Computed values

According to DFT (r2SCAN), double perovskite Ba2ScNbO6 (space group Fm-3m) has a formation energy from the elements of -3.42 eV/atom.
At the DFT (r2SCAN) level, orthorhombic V3Mo2B6 (space group Cmmm) shows a formation energy from the elements of -0.75 eV/atom.
According to DFT (r2SCAN), CrMnB2 (space group Amm2) has a formation energy from the elements of -0.43 eV/atom.
According to rev-vdW-DF2, 1T-hafnium disulfide has a formation energy from the elements of -1.64 eV/atom.
At the r2SCAN+U level, hexagonal Mg2Mn3O8 (space group P63mc) shows a formation energy from the elements of -2.25 eV/atom.
According to vdW-DF-cx, trigonal Bi2Al2Te5 (space group P-3m1) has a formation energy from the elements of -0.23 eV/atom.
At the r2SCANh level, monoclinic lanthanum cobaltite (LaCoO3) (space group C2/c) shows a formation energy from the elements of -2.62 eV/atom. Measurements on LaCoO3 (R-3c) find a formation enthalpy of -1232 kJ/mol (powder, 298.15 K, acid solution calorimetry).
According to DFT (r2SCAN), monoclinic YZr5N6 (space group C2/m) has a formation energy from the elements of -1.94 eV/atom.
At the DFT (r2SCAN) level, C14 zirconium dialuminide (space group P63/mmc) shows a formation energy from the elements of -0.61 eV/atom. As measured, it has a formation enthalpy of -147 kJ/mol (give or take 0.024, at 298 K, from a review of thermodynamic studies).
According to DFT (r2SCAN), rhombohedral ScSbTe3 (space group R3m) has a formation energy from the elements of -0.77 eV/atom.
According to r2SCAN+rVV10, hexagonal CeMgPt (space group P-62m) has a formation energy from the elements of -0.86 eV/atom.
According to r2SCAN+rVV10, orthorhombic BiSb3Se6 (space group Pmc21) has a formation energy from the elements of -0.32 eV/atom.
According to r2SCAN+rVV10, Mg3BN3 (space group P63/mmc) has a formation energy from the elements of -1.06 eV/atom.
According to DFT (r2SCAN), Lu2Fe3O7 (space group P63/mmc) has a formation energy from the elements of -2.52 eV/atom.
At the DFT (r2SCAN) level, hexagonal Cu2Sn (space group P63/mmc) shows a formation energy from the elements of 0.22 eV/atom.
According to DFT (r2SCAN), Sr3SbBO3 (space group P63/mmc) has a formation energy from the elements of -2.59 eV/atom.
According to HSE06+D3, tetragonal Cu2BeGeTe4 (space group I-4) has a formation energy from the elements of -0.21 eV/atom.
According to DFT (r2SCAN), monoclinic Cu2In2Se3S (space group C2) has a formation energy from the elements of -0.58 eV/atom.
At the r2SCAN+rVV10 level, Bi3In2Se7I (space group Pnma) shows a formation energy from the elements of -0.55 eV/atom.
At the DFT (r2SCAN) level, orthorhombic manganese tetraboride (MnB4) (space group Pnnm) shows a formation energy from the elements of -0.23 eV/atom.
At the DFT (r2SCAN) level, thortveitite-type indium germanate (space group C2/m) shows a formation energy from the elements of -1.82 eV/atom.
According to DFT (r2SCAN), cubic V4SiTe4S4 (space group F-43m) has a formation energy from the elements of -0.78 eV/atom.
At the DFT (r2SCAN) level, Ba2ZnWO6 (space group Fm-3m) shows a formation energy from the elements of -2.71 eV/atom.
At the DFT (r2SCAN) level, hexagonal Ti3PbC2 (space group P63/mmc) shows a formation energy from the elements of -0.81 eV/atom.